{"formula": "In₂AgCuS₄", "sg": "I4̄", "xc": "PET-OMAD-S (machine-learned potential)", "bulk modulus B [GPa]": 67}
{"formula": "Mo₂N", "sg": "R3̄m", "case": "at 8 GPa", "xc": "DFT (PBEsol)", "atomic volume [Å3/atom]": 11.5, "measured": "Mo2N (I41/amd) at ambient pressure: volume = 11.76 Å³/atom (diffraction)"}
{"formula": "Y2C electride", "sg": "R-3m", "case": "+4.5% shear strain between [11-20] and [1-100]", "xc": "r²SCAN+SOC", "computed band gap E_g [eV]": 0.00, "measured": "unstrained Y2C (R-3m): band gap = 0 eV (metallic, no gap)"}
{"formula": "YCdRbBr₅Cl", "sg": "P1", "case": "+2% uniaxial strain along [001], other dimensions held", "xc": "DD-PBE0", "computed band gap E_g [eV]": 6.20}
{"formula": "Mo₂Nb", "sg": "Fd3̄m", "xc": "r²SCAN+rVV10", "atomic volume [Å3/atom]": 17.0}
{"formula": "Ru₂LaSi₂N", "sg": "I4/mmm", "xc": "hybrid DFT (HSE06)", "density of states within about 0.2 eV of the Fermi energy [states/eV per atom]": 0.132, "isotropic shear modulus μ (Hill approximation) [GPa]": 69.16, "polycrystalline Young's modulus (Hill) [GPa]": 184.9, "c11 [GPa]": 271.1, "c12 [GPa]": 128.7, "c13 [GPa]": 158.0}
{"formula": "CoPdAg2In", "sg": "P3m1", "xc": "hybrid DFT (HSE06)", "lowest Γ-point phonon frequency excluding acoustic modes (imaginary reported as negative) [cm^-1]": 88.61}
{"formula": "ordered In₀.₅Ga₁.₅O₃", "sg": "R3̄", "xc": "DFT (PBEsol)", "atomic volume [Å3/atom]": 11.0}